DFT results

Task: estimate the PBEsol result for 2H delafossite CuGaO$_2$ (remark: doubtful).
Answer: harmonic mean of the directional hole effective masses 3.374 m₀

Task: estimate the r2SCAN result for Mg3Sb2 [P-3m1].
Answer: volume 26 Å³/atom
Experiment gives it a volume of 26.18 Å³/atom (diffraction).

Task: estimate the PBEsol result for hexagonal ZrAl$_2$ [No. 191] (remark: without LO-TO splitting).
Answer: highest phonon wavenumber at q = 0 (without LO–TO splitting) 409 cm-1

Q: What does PBEsol give for tetragonal Hf$_4$CN$_2$ [No. 139]?
A: The volume is 13 Å³/atom.

Q: What does PBEsol give for trigonal TaMo$_2$CN$_2$ [No. 156]?
A: The intrinsic resistivity at 300 K is 30 uOhm cm.

Task: estimate the PBEsol result for Ti2TaAl5 [P4/mmm].
Answer: bulk modulus 124 GPa

Q: What does PW91 give for layered LiRhO$_2$?
A: The volume is 10 Å³/atom.

Task: estimate the PBEsol result for NiAs-type NiS.
Answer: elastic modulus C$_{13}$ 116.5 GPa, elastic modulus C$_{33}$ 243.7 GPa, elastic modulus C$_{44}$ 10.85 GPa, Poisson's ratio ν$_H$ in the Hill approximation 0.432, longitudinal sound speed in the polycrystalline material 5.667 km/s and transverse wave speed c$_T$ in a polycrystalline solid 1.958 km/s